inverse spinel magnesium indium oxide [Imma] by r2SCAN -> theoretical direct gap Eg^dir 2.01 eV
cubic N2O4 (nitrogen tetroxide) [Im-3] by HSE06 -> theoretical direct gap Eg^dir 4.60 eV
rock-salt GaN [Fm-3m] by HSE06 -> theoretical direct gap Eg^dir 4.14 eV, bandgap calculated with spin–orbit coupling (SOC) 1.90 eV; vs measured: GaN (P63mc): band gap 3.39 eV (300 K); GaN (hexagonal, P63mc): band gap 3.4 eV
tetragonal Zn4BeS5 [I-4] by HSE06 -> theoretical direct gap Eg^dir 3.88 eV
LiAlS2 [Pna21] by HSE06 -> theoretical direct gap Eg^dir 5.39 eV, crystallographic density Dx 2.05 g/cm3, energy above the convex hull of competing phases -84 meV per atom
orthorhombic Cd3(AsO4)(BO3) [Pna2_1] by r2SCAN -> theoretical direct gap Eg^dir 2.49 eV
rock-salt SrO [Fm-3m] by HSE06 -> theoretical direct gap Eg^dir 4.87 eV, bandgap calculated with spin–orbit coupling (SOC) 4.77 eV; vs measured: smallest direct gap 5.79 eV (NaCl structure, 2 K, at X), band gap 5.77 eV
cubic CuF (cuprous fluoride) [Fm-3m], no spin by PBE0 -> theoretical direct gap Eg^dir 1.96 eV, crystallographic density Dx 5.83 g/cm3
monoclinic lanthanum vanadate by HSE06 -> theoretical direct gap Eg^dir 5.25 eV, bandgap calculated with spin–orbit coupling (SOC) 5.15 eV; vs measured: band gap 3.5 eV (monoclinic monazite, powder)
tetragonal Cs3Ta(O2)4 (cesium tetraperoxotantalate) [I-42m] by HSE06 -> theoretical direct gap Eg^dir 5.58 eV
trigonal BaZnO2 (barium zincate) [P3_121] by HSE06 -> theoretical direct gap Eg^dir 4.00 eV, crystallographic density Dx 5.79 g/cm3, energy above the convex hull of competing phases -16 meV per atom
monoclinic SiTeS [P2_1/c] by HSE06 -> theoretical direct gap Eg^dir 2.48 eV, bandgap calculated with spin–orbit coupling (SOC) 2.37 eV
hexagonal La2O3 [P-3m1] by HSE06 -> theoretical direct gap Eg^dir 5.42 eV; vs measured: La2O3 (C-form, Ia-3): optical gap 5.6 eV (film, onset of strong absorption, UV absorption edge)
sodalite-type Cd4Al6O12Te by HSE06 -> theoretical direct gap Eg^dir 3.89 eV
Te4O9 [R-3] by HSE06 -> theoretical direct gap Eg^dir 3.76 eV, bandgap calculated with spin–orbit coupling (SOC) 3.56 eV
orthorhombic AgCu2PS4 [Pmn2_1] by r2SCAN -> theoretical direct gap Eg^dir 1.69 eV
monoclinic Bi2MgO4 [C2/m] by r²SCAN+rVV10 -> theoretical direct gap Eg^dir 3.02 eV
rocksaline MgMoN2 by HSEsol -> theoretical direct gap Eg^dir 2.45 eV, crystallographic density Dx 6.58 g/cm3, energy above the convex hull of competing phases -275 meV per atom
rhombohedral Cs2BaP2O6 [R-3m] by HSE06 -> theoretical direct gap Eg^dir 6.52 eV
melilite-type Ba2CdGe2O7 by HSE06 -> theoretical direct gap Eg^dir 4.79 eV
monoclinic AgInMo2O8 (silver indium molybdate) [C2/c] by HSE06 -> theoretical direct gap Eg^dir 4.39 eV, bandgap calculated with spin–orbit coupling (SOC) 4.34 eV, crystallographic density Dx 4.49 g/cm3; vs measured: AgInMo2O8 (phase not stated): optical gap 2.25 eV (powder, nanostructure, hydrothermal nanosheets, from absorption edge, UV-vis diffuse reflectance)
Sc4In2O9 [P-3c1] by HSE06 -> theoretical direct gap Eg^dir 5.52 eV, bandgap calculated with spin–orbit coupling (SOC) 5.36 eV
olivine-type NaGdGeO4 by HSE06 -> theoretical direct gap Eg^dir 5.57 eV, bandgap calculated with spin–orbit coupling (SOC) 5.45 eV
tetragonal La2CoO4 [I4/mmm] by r²SCAN+U -> theoretical direct gap Eg^dir 1.54 eV